Computed values

formula	symmetry	method	result	lab value
C7H4OBr2	P21/m, no. 11	r2SCAN+rVV10	volume 12 Å³ per atom	volume = 12.96 Å³/atom (123 K, diffraction)
FeRh2	Cmmm, no. 65	DFT (r2SCAN)	mean Bader basin volume (Fe) 10.3 Å³; mean Bader basin volume (Rh) 14.9 Å³	-
CaMgZn10	Pmmm, no. 47	DFT (r2SCAN)	mean Bader charge (Ca) 1.36 e; mean Bader charge (Mg) 1.56 e; mean Bader charge (Zn) -0.29 e	-
Ag3Cr(NH3)6(CN)6·2H2O	P-1, no. 2	r2SCAN+rVV10	mean Bader charge (Ag) 0.47 e; mean Bader charge (Cr) 1.77 e; mean Bader charge (C) 0.81 e; mean Bader charge (O) -1.22 e; mean Bader charge (N) -1.33 e; mean Bader charge (H) 0.47 e	-
ordered Cs0.5Rb0.5TlTe	P-3m1, no. 164	r2SCAN+rVV10 shifted to the HSE06 gap	calculated onset above band gap 0.48 eV; onset of direct absorption at 10 per μm 2.54 eV; direct absorption at 589 nm 0.00 per μm; efficiency of an ideal solar cell 0.5 μm thick by direct absorption 12.7 %	-
AgLa2Ru	Fm-3m, no. 225	DFT (r2SCAN)	colour CIELAB (L*) 79; colour CIELAB (a*) -2; colour CIELAB (b*) 5; colour CIELAB (C*) 5	-
BiSe2V	C2, no. 5	DFT (r2SCAN)	electrons per atom (filled shells, Bi 6s) 1.9; band centre from the Fermi level (filled shells, Bi 6s) -10.91 eV; electrons per atom (filled shells, Bi 6p) 2.8; band centre from the Fermi level (filled shells, Bi 6p) -2.83 eV; electrons per atom (filled shells, V 3d) 3.7; band centre from the Fermi level (filled shells, V 3d) -1.91 eV	-
Cu2Ni3Zn2	C2/m, no. 12	DFT (r2SCAN)	states at the Fermi level per eV per atom of its element (Ni 3d) 0.95; states at the Fermi level per eV per atom of its element (Cu 3d) 0.10; states at the Fermi level per eV per atom of its element (Zn 3d) 0.012	-